At the HSE06 hybrid DFT level, Cs2PdBi2 (space group Cmcm) shows a computed band-gap energy of 0.99 eV.

At the r2SCAN meta-GGA level, hexagonal Pr<sub>3</sub>ScBi<sub>5</sub> intermetallic (space group P6<sub>3</sub>/mcm, No. 193) (remark: 4f levels left out) shows a computed band-gap energy of 0.00 eV.

At the HSE06 hybrid DFT level, monoclinic lead zinc fluoride Pb<sub>2</sub>ZnF<sub>6</sub> (space group Cm, No. 8) shows a computed band-gap energy of 6.12 eV.

According to HSE06 hybrid DFT, tetragonal BiLaO<sub>2</sub>Te (space group I4mm, No. 107) has a computed band-gap energy of 1.45 eV.

As measured, PbBr2 (Pnma) has an optical gap of 3.93 eV (8 K, two-photon excitation spectroscopy). According to HSEsol, orthorhombic PbBr<sub>2</sub> has a computed band-gap energy of 3.94 eV.

At the r2SCANh level, Lu5Ta2Nb3O20 (space group C2/c) shows a computed band-gap energy of 5.04 eV.

According to r2SCAN meta-GGA, trigonal Ba<sub>3</sub>Rh<sub>5</sub>Ir intermetallic (space group P-3m1, No. 164) has a computed band-gap energy of 0.00 eV.

At the HSE06 hybrid DFT level, hexagonal NbI<sub>2</sub>Br<sub>3</sub> (space group P6<sub>3</sub>/mmc, No. 194) shows a computed band-gap energy of 2.04 eV.